First-principles data

1. BaMgAl (I4/mmm, tetragonal), uniaxially strained by -1% along [110]: r²SCAN (remark: without LO-TO splitting) maximum zone-center phonon frequency (no LO-TO splitting) 295 cm⁻¹
2. Pb₃Sn₂SeTe₄ (R3m, rhombohedral): PBEsol V/N 31 Å³/atom
3. HgCd₃S₂Se₂ (R3m, rhombohedral): vdW-DF3-opt1 V/N 22 Å³/atom
4. HfO2 (Pca21): PBEsol E_f -3.5 eV atom⁻¹ [measured: HfO2 (phase not stated): formation enthalpy -1113.7 kJ/mol, or -3.8476 eV/atom]
5. Fe₂CoSn₃ (Cmmm, orthorhombic): WC (remark: doubtful: the result may owe much to the strain of another method's geometry) density of electronic states g(E) within roughly 0.2 eV on either side of the Fermi level 1.234 states/eV per atom, spin polarisation near the Fermi level -45.44 %, largest single-site spin moment (m_max) 1.730 μB
6. MoV₂S₄Se₂ (P-3m1, trigonal): vdW-DF2 magnetization M 0.2 μB/atom
7. 4H-SnS₂: DD-RSH-CAM theoretical band gap 2.4 eV [measured: band gap 2.22 eV (4-layer polytype, optical absorption)]
8. In3Al2NP4 (R3m): PET-OMAD-S (machine-learned potential) V/N 21 Å³/atom